* BaMg2P2O8 (P-3), -3% biaxial strain in the (0001) plane, other dimensions held: HSE (remark: doubtful) hole mass (harmonic mean over directions) 5.004 m_e
* rhombohedral mercury cadmium sulfide Hg₃Cd₂S₅ (R-3m, rhombohedral): r²SCAN formation energy -0.29 eV per atom
* tetragonal intermetallic V₂Cu₅Pd (P-4m2, tetragonal): r²SCAN formation energy 0.11 eV per atom
* hexagonal potassium tin phosphide KSnP (P6₃mc, hexagonal): GW (G0W0 from PBE) calculated band gap 1.41 eV
* tetragonal Cu2 Na1 S4 Sb1 (I-42m, tetragonal): PET-MAD-S 1.6 (machine-learned potential) volume 21.6 Å³ per atom
* α-PbO₂ (Pbcn, orthorhombic), -2.4% uniaxial strain along [100]: GGA-PBEsol volume 13.7 Å³ per atom; vs observed: unstrained PbO2 (Pbcn): volume = 13.49 Å³/atom (diffraction)
* triclinic C₁₄H₁₂N₂O₄ (P-1, triclinic), +1.6% biaxial strain in the (001) plane: vdW-DF3-opt1 calculated band gap 2.86 eV
* trigonal Mo2 Se4 Ta1 Te2 (P3m1, trigonal): HSE06+D3(BJ) (remark: doubtful: it includes the strain energy of another functional's geometry) formation energy -0.54 eV per atom
* orthorhombic intermetallic Co₃Pt₂PdNi₂ (Pmmm, orthorhombic): LDA (remark: doubtful: it includes the strain energy of another functional's geometry) formation energy -0.01 eV per atom
* Ru4PdGa5 (P4/mmm): PET-MAD-S 1.6 (machine-learned potential) formation energy -0.42 eV per atom
* U2O2Cl5 (Cmmm): GGA-PBEsol formation energy -2.20 eV per atom; vs observed: U2O2Cl5 (phase not stated): formation enthalpy = -2197.4 kJ/mol (single crystal, 298 K)
* tetragonal intermetallic Fe₇Ni (I4/mmm, tetragonal): SevenNet-0 (machine-learned potential) shear modulus (Hill average) 49.32 GPa, Young's modulus (Hill average) 127.8 GPa, elastic constant C11 221.9 GPa, elastic constant C12 7.66 GPa, elastic constant C13 92.16 GPa, elastic constant C33 116.8 GPa
* trigonal intermetallic Pt₃Pd₂Cu (P-3m1, trigonal), at 3 GPa: GGA-PBEsol volume 14.1 Å³ per atom
* cubic zinc carbide Zn₄C (Pm-3m, cubic): vdW-DF2 density of states within about 0.2 eV of the Fermi level 0.404 states/eV per atom, elastic constant C11 18.58 GPa, elastic constant C12 56.60 GPa, elastic constant C44 13.03 GPa
* hcp Pt: GW (G0W0 from PBEsol) (remark: doubtful) mean Fermi velocity 3.948 10⁵ m/s
* Ba2Mg4GaSn3 (P-4m2): r²SCAN formation energy -0.52 eV per atom